DFT (r2SCAN) run on O3Sr4 [Pmmm] finished: formation energy = -2.5 eV per atom
r2SCAN+rVV10 run on NbPdS3 [Immm] finished: formation energy = -0.8 eV per atom
HSE06+D3 run on AlNiS4Sc [P2/c] finished: formation energy = -1.5 eV per atom
DFT (r2SCAN) run on α-MnTe finished: formation energy = -0.6 eV per atom [observed: formation enthalpy = -111.3 kJ/mol (powder, 298 K, calorimetry)]